tetragonal RuRhTi2 (P4/mmm), with the lattice vectors of RuRhAl2
functional: GGA-PBEsol
calculated band-gap energy: 0.00 eV

rhombohedral SrFe2TiO6 (R32)
functional: GGA-PBEsol
calculated band-gap energy: 0.00 eV

VWSi4 (C2/m)
functional: GGA-PBEsol
calculated band-gap energy: 0.00 eV

cubic WN2 (Fd-3m), +3% [001] uniaxial strain
functional: HSE06@PBE
calculated band-gap energy: 1.51 eV

WSTe (P63mc)
functional: HSE06@PBE
calculated band-gap energy: 1.00 eV

KAlMo2O8 (P-3m1), at 1.5 GPa
functional: GGA-PBE
calculated band-gap energy: 3.93 eV

L12 Ni3Mn (Pm-3m), -0.5% (111) biaxial strain
functional: GGA-PBE
calculated band-gap energy: 0.00 eV
experimental value: unstrained Ni3Mn (ordered fcc, Pm-3m): band gap = 0 eV (metallic, no gap)

Fe4Ni (Fmmm)
functional: DFT-LDA
calculated band-gap energy: 0.00 eV

trigonal NbMoS3Se (P3m1), +0.5% [1-100] uniaxial strain
functional: GGA-PBE
calculated band-gap energy: 0.00 eV

beta-LiGaO2
functional: HSE06@PBE
calculated band-gap energy: 5.28 eV
experimental value: band gap = 5.6 eV (orthorhombic)

SnSi3O8 (Pmm2), +2% uniaxial strain along [001], other dimensions held
functional: GGA-PBE
calculated band-gap energy: 2.74 eV

ferroelectric orthorhombic HfO2
functional: HSE06@PBE
calculated band-gap energy: 6.30 eV
experimental value: HfO2 (phase not stated): band gap = 5.6 eV

InGaP2 (Pmn21)
functional: HSE06@PBE
calculated band-gap energy: 1.78 eV
experimental value: Ga0.5In0.5P (alloy, F-43m): band gap = 1.9 eV (298 K, direct, disordered, lattice-matched to GaAs, spectroscopic ellipsometry)

1T-SnSe2 (P-3m1), +1.5% uniaxial strain along [1-100]
functional: GW (G0W0 from PBE)
calculated band-gap energy: 0.62 eV
experimental value: unstrained SnSe2 (P-3m1): band gap = 1.0 eV

monoclinic TaMo3S6Se2 (Pm), +2% (001) biaxial strain
functional: r²SCAN
calculated band-gap energy: 0.00 eV

wurtzite GaN (P63mc)
functional: GW (G0W0 from PBE)
calculated band-gap energy: 2.91 eV
experimental value: band gap = 3.3 eV (0 K, direct)

HfZrCl8 (P2)
functional: HSE06@PBE
calculated band-gap energy: 5.23 eV

monoclinic Ge2BiSb3Te8 (Cm), uniaxially strained by +3% along [010], zero transverse strain
functional: GGA-PBEsol
calculated band-gap energy: 0.00 eV

monoclinic YScSi2O7 (C2), with the lattice vectors of YLuSi2O7
functional: AM05
calculated band-gap energy: 4.54 eV

trigonal CuBiNF (P3m1)
functional: GGA-PBEsol
calculated band-gap energy: 0.46 eV

NaSbBr2Cl2 (Pm), +3% biaxial strain in the (100) plane
functional: PBE0@PBE
calculated band-gap energy: 3.06 eV

rhombohedral Zn2PI (R3m), at 1.5 GPa
functional: HSE06@PBE
calculated band-gap energy: 1.86 eV

LiBaCl3 (Pm-3m)
functional: PBE0@PBE
calculated band-gap energy: 6.34 eV

La2O3 (P-3m1), -1.2% biaxial strain in the (10-10) plane
functional: HSE06@PBE
calculated band-gap energy: 5.58 eV
experimental value: unstrained La2O3 (P-3m1): band gap = 5.4 eV

hexagonal ordered W0.5Mo0.5S2 (P-6m2), +1.5% (0001) biaxial strain
functional: GW (G0W0 from LDA)
calculated band-gap energy: 1.15 eV
experimental value: unstrained W0.5Mo0.5S2 (alloy, P63/mmc): band gap = 1.4 eV (photoluminescence at ambient conditions)

monoclinic In6P5As (Pm), +3% (001) biaxial strain
functional: HSE
remark: doubtful: the step to a band edge, which was taken from another method's bands, may not hold here
calculated band-gap energy: 0.79 eV

tetragonal ScAg4 (I4/m), at 8 GPa
functional: GGA-PBEsol
calculated band-gap energy: 0.00 eV

orthorhombic Cr3Ge (Cmmm)
functional: DFT-LDA
calculated band-gap energy: 0.00 eV
experimental value: Cr3Ge (A15, Pm-3n): band gap = 0 eV (a metal, no gap)

cubic LiCuTi4S8 (F-43m), -1% [111] uniaxial strain
functional: GGA-PBE
calculated band-gap energy: 0.00 eV

BiSbAs2O8 (Pm), +1% uniaxial strain along [001]
functional: r²SCAN
calculated band-gap energy: 3.57 eV

cubic ordered Ge2.5Si0.5N4 (F-43m), +1.5% [001] uniaxial strain
functional: HSE06@PBE
calculated band-gap energy: 2.90 eV

GeSi3 (P-4m2), +1.5% biaxial strain in the (100) plane
functional: B3LYP
calculated band-gap energy: 1.57 eV